We ran r²SCAN on Ge1 La1 Sc1 (I4/mmm) and found that its theoretical density is 5.45 g/cc, its energy above the lowest-energy combination of other phases is -39 meV per atom and its density of states at the Fermi level is 0.51 per eV per atom. As measured, ZrAl (Cmcm) has a formation enthalpy of -85 kJ/mol. When B33 ZrAl is calculated with r²SCAN, the enthalpy of formation is -0.52 eV/atom. When a (0001)-oriented surface of molybdenum dinitride (MoN2) (P6_3/mmc) is calculated with r²SCAN, the workfunction is 6.75 eV. We ran r²SCAN on double perovskite Ba2YSbO6 and found that its enthalpy of formation is -2.95 eV/atom. We ran r²SCAN on C1 F2 Sc2 (P-3m1) and found that its theoretical density is 3.70 g/cc, its energy above the lowest-energy combination of other phases is -63 meV per atom and its crystal binding energy relative to isolated atoms is 6.17 eV/atom. When cubic yttrium oxyfluoride (F-43m) is calculated with PBEsol ΔSCF, scaled to measurement, the est. first 4f-to-5d transition energy of Ce(III) in absorption is 3.53 eV. We ran r2SCAN+rVV10 on CuHgCl3 (P21/m) and found that its V/N is 24.0 Å^3/atom. We ran r²SCAN on TiFeCo (Imma) and found that its net spin moment is 0.90 μ_B/atom. We ran r²SCAN on HfO2: polar orthorhombic HfO2 with 3 Si and 1 H added, and 3 Hf removed, in charge state −1, structure 6adc8f and found that its E − E_start is -2.30 eV. We ran PBEsol on Si: the Si(001) surface with 3 O added, structure 6262d9 and found that its E − E_start is -4.78 eV. When Be1 F6 Hg2 (C2/c) is calculated with r2SCAN+rVV10, the maximum eigenvalue of the hole effective-mass tensor is 26.59 m_e, the separation ΔE between the top valence band and the next lower band at the hole band edge is 0.08 eV, the minimum energy separation to the next conduction band for states near the CBM is 2.49 eV, the smallest separation ΔE_min to the next band for near-edge hole states is 0.00 eV, the magnitude of the exchange splitting of the conduction band edge is 0.00 eV and the absolute VBM offset between spin channels is 0.00 eV. Experiment gives CdAl2S4 (I-4) a volume of 22.82 Å³/atom (diffraction). When thiogallate-type cadmium thioaluminate is calculated with r²SCAN, the V/N is 22.7 Å^3/atom. We ran r²SCAN on S2 Ta3 (Aem2) and found that its mean specific surface energy of the Wulff polyhedron is 0.47 J/m2, its percentage of total facet area from the dominant form in the equilibrium morphology is 71 %, its flatness of the equilibrium crystal shape is 3.88, its Wulff shape elongation is 1.89, its sphericity Ψ of the equilibrium particle shape is 0.58 and its formation energy E_f of 5 nm NPs is -0.768 eV/atom. We ran r2SCAN+rVV10 on vacancy-ordered double perovskite cesium zirconium iodide and found that its net spin moment is 0.00 μ_B/atom. Experimentally, ZrAl3 (I4/mmm) has a Young's modulus of 196 GPa (tetragonal). When D023 zirconium trialuminide is calculated with r²SCAN, the modulus of elasticity in shear is 91 GPa and the E is 214 GPa. We ran r²SCAN on Pd4 Zn1 (I4/m) and found that its theoretical density is 11.17 g/cc, its energy above the lowest-energy combination of other phases is 4 meV per atom, its crystal binding energy relative to isolated atoms is 3.86 eV/atom and its density of states at the Fermi level is 0.85 per eV per atom.